{"compound": "Zn4SSe2Te", "space_group": "I-42m", "system": "-3% uniaxial strain along [001], other dimensions held", "method": "r2SCAN meta-GGA", "total (electronic + ionic) dielectric constant": 9.4}
{"compound": "Ti2InZn", "space_group": "P4/mmm, tetragonal", "method": "r2SCAN meta-GGA", "density [g/cc]": 6.713, "⟨dNN⟩ [Å]": 2.788, "cell parameter a [Å]": 2.896, "cell length c [Å]": 8.141, "mean Zn-site bond distance (CN = 12) [Å]": 2.800}
{"compound": "NiB", "space_group": "Pnma, orthorhombic", "method": "DFT (PBEsol)", "E_f [eV per atom]": -0.30, "experiment": "NiB (Cmcm): formation enthalpy -46 kJ/mol (quoted from thermochemical reference data)"}
{"compound": "PdNiBr6", "space_group": "R-3, rhombohedral", "method": "DFT (PBEsol)", "remark": "not the ground state; doubtful", "Hill shear modulus [GPa]": 13.48, "Young's modulus E in the Hill approximation [GPa]": 34.42, "C11 [GPa]": 37.73, "C12 [GPa]": 6.73, "C13 [GPa]": 31.45, "C33 [GPa]": 71.31}
{"compound": "AuLaO2", "space_group": "R-3m, rhombohedral", "method": "DFT-LDA", "theoretical electronic band gap [eV]": 2.40}
{"compound": "NiAs-type NiTe", "space_group": "P63/mmc, hexagonal", "method": "DFT (PBEsol)", "electronic DOS in a window of about ±0.2 eV centered on the Fermi energy [states/eV per atom]": 0.552, "mean Fermi speed [10⁵ m/s]": 5.238}
{"compound": "CsPSO2", "space_group": "Immm", "method": "DFT-LDA", "E_f [eV per atom]": -1.79}
{"compound": "Bi2O2Se", "space_group": "I4/mmm", "method": "PET-OMAD-S (machine-learned potential)", "bulk elastic modulus [GPa]": 84}
{"compound": "HfP2", "space_group": "P6/mmm, hexagonal", "method": "RPA@r²SCAN", "E_f [eV per atom]": -0.11}
{"compound": "Tl2PtBr5Cl", "space_group": "I4mm, tetragonal", "method": "DD-r²SCANH", "theoretical direct band gap [eV]": 2.760}
{"compound": "Sr2LaNbO6", "space_group": "Fm-3m, cubic", "method": "AM05", "energy difference ΔE with respect to the R-3 phase [meV/atom]": 128.2}
{"compound": "Hf3SSe5", "space_group": "P3m1", "method": "rVV10", "lowest zone-center optical phonon frequency (negative if imaginary) [cm-1]": 18.10}
{"compound": "KGaPH", "space_group": "P3m1", "method": "SOGGA11-X", "average volume per atom [Å3/atom]": 20.2}
{"compound": "PtSnTe3S", "space_group": "P3m1", "system": "-1% uniaxial strain along [11-20]", "method": "r²SCAN+rVV10", "electronic DOS in a window of about ±0.2 eV centered on the Fermi energy [states/eV per atom]": 0.335, "E_strained − E_unstrained [meV/atom]": 0.469, "σ (uniaxial, tension positive) [GPa]": -0.661}
{"compound": "FrCoF6", "space_group": "R-3, rhombohedral", "method": "r2SCAN meta-GGA", "theoretical electronic band gap [eV]": 0.42}
{"compound": "ordered AgScS1.5Se0.5", "space_group": "C2, monoclinic", "method": "r2SCAN meta-GGA", "average volume per atom [Å3/atom]": 25.0}
{"compound": "P2SSe2", "space_group": "C2/m, monoclinic", "method": "CAM-B3LYP", "theoretical electronic band gap [eV]": 3.64}
{"compound": "Zr2Zn2GaAl", "space_group": "P-6m2", "method": "HSEsol", "theoretical electronic band gap [eV]": 0.00}
{"compound": "F", "space_group": "Cmce, orthorhombic", "system": "at p = 3 GPa", "method": "HSE06+D3", "lowest zone-center optical phonon frequency (negative if imaginary) [cm-1]": 36.12}
{"compound": "NbTiSi4", "space_group": "Amm2, orthorhombic", "method": "WC", "theoretical electronic band gap [eV]": 0.00}
{"compound": "ZrZn2Ge", "space_group": "P4/mmm", "method": "HSE06 hybrid DFT", "C13 [GPa]": 64.03, "C33 [GPa]": 158.8, "C44 [GPa]": 65.52, "νH": 0.252, "polycrystalline longitudinal sound velocity [km s⁻¹]": 5.112, "transverse sound velocity vt of the polycrystalline aggregate [km s⁻¹]": 2.944}
{"compound": "Cu8SnSi", "space_group": "P4/m", "method": "DFT (PBEsol)", "E_f [eV per atom]": -0.04}
{"compound": "ScAs3S6", "space_group": "R3m, rhombohedral", "method": "r²SCAN+D3(BJ)", "average volume per atom [Å3/atom]": 20.4}
{"compound": "ordered YFe2Si1.5Ge0.5", "space_group": "Amm2, orthorhombic", "system": "+1.2% (001) biaxial strain", "method": "PET-OMat-S (machine-learned potential)", "lowest zone-center optical phonon frequency (negative if imaginary) [cm-1]": 109.2}
{"compound": "delta′-NbN", "space_group": "P63/mmc, hexagonal", "system": "uniaxially strained by -0.75% along [1-100]", "method": "DFT (PBEsol)", "theoretical electronic band gap [eV]": 0.00, "experiment": "unstrained NbN (Fm-3m): band gap 0 eV (a metal, no gap)"}
{"compound": "CdSnAsSb", "space_group": "R3m, rhombohedral", "method": "BEEF-vdW", "electronic DOS in a window of about ±0.2 eV centered on the Fermi energy [states/eV per atom]": 0.082}
{"compound": "LiYPdPb", "space_group": "F-43m, cubic", "method": "MS2", "average volume per atom [Å3/atom]": 19.3}
{"compound": "Rb2Pt3Se4", "space_group": "Fmmm, orthorhombic", "method": "rSCAN", "reciprocal of the direction-averaged inverse hole effective mass [m_e]": 0.842}
{"compound": "TiIr5P", "space_group": "P4/mmm, tetragonal", "method": "HISS", "lowest zone-center optical phonon frequency (negative if imaginary) [cm-1]": 112.6}
{"compound": "antiperovskite Y3TlC", "space_group": "Pm-3m, cubic", "method": "rev-vdW-DF2", "remark": "without LO-TO splitting", "maximum zone-center phonon frequency (no LO-TO splitting) [cm-1]": 299}
{"compound": "SrMgAl3", "space_group": "I-4m2, tetragonal", "method": "vdW-DF3-opt1", "E_f [eV per atom]": -0.26}
{"compound": "ordered BeSn0.5Si0.5As2", "space_group": "I-4, tetragonal", "method": "HSE06 hybrid DFT", "remark": "without LO-TO splitting", "maximum zone-center phonon frequency (no LO-TO splitting) [cm-1]": 561}